gallium tantalate (#7) by r2SCAN => computed band gap 3.77 eV [lab value: GaTaO4 (P2/c): band gap 4.61 eV (powder, diffuse reflectance)]
La3Y4Th4 (I4/mmm) by PBEsol => atomic volume 31.5 A^3/atom
La4As3 (#220) by r2SCAN => calculated density 6.60 g/cc, energy relative to competing phases 40 meV per atom, atomisation energy per atom 5.01 eV/atom, density of states at the Fermi energy 1.10 per eV per atom
MgMnCrSe3 (#8), double counting: following, kelvin: 600 by PBEsol+DMFT at 600 K, paramagnetic => computed energy gap of the paramagnetic state from dynamical mean-field theory 0.0 eV, largest dynamically screened local magnetic moment along a single axis in the paramagnetic phase (DMFT) 4.8 μ_B, largest equal-time local moment along one axis in DMFT 4.80 μ_B
Ba2LaUO6 (#225) by r²SCAN+U => largest atomic magnetic moment 0.89 μ_B, μ0M 0.00 T, E(lowest non-FM order) − E(FM) -1 meV per magnetic atom
BiF3 (I-4) by r2SCAN => formation enthalpy -2.57 eV/atom [lab value: BiF3 (phase not stated): formation enthalpy -2.3 eV/atom (298 K)]
gadolinium dioxymonocyanamide (#164) by PBE => B0 112 GPa
RbTlCa2F6 (#225) by r2SCAN => electronic part of the relative permittivity at the r²SCAN level 2.44
(S4)(PF6)2 (#2) by r²SCAN+D4 => calculated density 2.76 g/cc, energy relative to competing phases 3 meV per atom
RbCo2O4 (#82) by HSE06 => formation enthalpy -1.21 eV/atom
LiCa4B3N6 (#229) by r2SCAN => calculated density 2.65 g/cc, energy relative to competing phases -41 meV per atom, atomisation energy per atom 5.43 eV/atom [lab value: density 2.626 g/cm³ (cubic, X-ray density)]
Co2SiSe4 (#82) by r²SCAN+rVV10 => atomic volume 22.0 A^3/atom
Ru4SbTe7 (#6) by vdW-DF-cx => formation enthalpy -0.28 eV/atom
BaSrIn2Ge2 (P63/mmc) by r2SCAN => B0 41 GPa
Li2CaBeN2 (P21/c) by r²SCANh => computed band gap 1.85 eV
monoclinic aluminum niobate by HSE06 => total magnetic moment per atom 0.00 μB per atom
Na2Zn2O3 (P21/c) by PBE => calculated density 4.01 g/cc, energy relative to competing phases -14 meV per atom, atomisation energy per atom 3.36 eV/atom
Ni2PdCl6 (#11) by r²SCAN+rVV10 => calculated density 3.95 g/cc, energy relative to competing phases 27 meV per atom, atomisation energy per atom 3.42 eV/atom
Ta4As3Te (#187) by r2SCAN => B0 170 GPa
La2SnTe3 (P-4m2) by PBEsol => formation enthalpy -1.33 eV/atom
LuSbO4 (C2/c) by r2SCAN => modulus of rigidity (G) 86 GPa
CrPCl8 (#15) by r²SCAN+rVV10 => atomic volume 25.2 A^3/atom
OsC3O3I3 (#2) by r²SCAN+rVV10 => formation enthalpy -0.57 eV/atom
CrWF6 (#146) by r²SCAN+U (remark: the magnetic order is undecided) => largest atomic magnetic moment 2.45 μ_B, μ0M 0.62 T, E(lowest non-FM order) − E(FM) 0.0 meV per magnetic atom
LiPtH3 (#221) by PBEsol => atomic volume 8.6 A^3/atom
KV3O5 (#2) by r²SCAN+U => atomic volume 11.8 A^3/atom
LiLa2FeO6 (P21/c) by PBE => calculated density 6.24 g/cc, energy relative to competing phases -66 meV per atom, atomisation energy per atom 5.89 eV/atom
K2CaBi3 (#194) by PBE => atomic volume 36.4 A^3/atom
MgGaBO4 (#82), compare: elements by PBEsol => V0 (PBEsol) 10.58 A^3/atom, formation energy calculated with the PBEsol functional -2.393 eV/atom
MnGeO4 (#109) by r²SCAN+U => calculated density 5.70 g/cc
iron(III) tantalate (#13) by r2SCAN => largest atomic magnetic moment 3.91 μ_B, μ0M 0.00 T [lab value: FeTaO4 (P42/mnm): ordered moment 2.96 μB (for Fe, 77 K)]
KBe2AlF8 (#12) by HSE06 => computed band gap 9.58 eV